First-principles data

## CuSiP$_2$ [#122], -3.6% [100] uniaxial strain, lateral dimensions fixed
DFT-LDA results
electronic density of states near the Fermi level (within about 0.2 eV): 0.500 states/eV per atom

## GaBN$_2$ [#187], at 4 GPa
HSE06+D3 results
lattice parameter a: 2.899 angstrom
c-axis length: 6.414 angstrom
calculated density: 3.861 g/cc
average distance from each atom to its closest neighbor: 1.674 angstrom
minimum distance from Ga to its nearest neighbors: 1.674 angstrom
distance from gallium to the furthest atom in its first coordination sphere: 1.674 angstrom

## PtZr$_3$Hf$_3$Sb$_2$ [#189], under biaxial strain of +1% in the (0001) plane
r²SCAN results
strain along the (0001) plane normal: -0.889 %

## SnCdPbSe$_3$ [#156]
GGA-PBEsol results
G$_H$: 23.86 GPa
Hill Young's modulus E$_H$: 63.18 GPa
elastic stiffness constant C$_{11}$: 90.70 GPa
elastic stiffness constant C$_{12}$: 43.11 GPa
elastic stiffness constant C$_{13}$: 47.39 GPa
elastic stiffness constant C$_{33}$: 80.77 GPa

## C$_{15}$H$_{15}$N$_3$O$_2$ [#2], at 3 GPa
vdW-DF2 results
average volume per atom: 8.2 Å3/atom
measured: C15H15N3O2 (P-1) at ambient pressure: volume = 9.46 Å³/atom (120 K, diffraction)

## Cd$_2$CuC$_{10}$N$_4$O$_8$H$_{14}$Cl$_4$ [#2]
r²SCAN+rVV10 results
average volume per atom: 11.9 Å3/atom
measured: volume = 12.39 Å³/atom (190 K, diffraction)

## Ag2Nb2SeS5 [Cm]
r²SCAN results
electronic density of states near the Fermi level (within about 0.2 eV): 0.038 states/eV per atom

## Cu$_3$IrSc$_4$ [#123]
HISS results
electronic density of states near the Fermi level (within about 0.4 eV): 0.453 states/eV per atom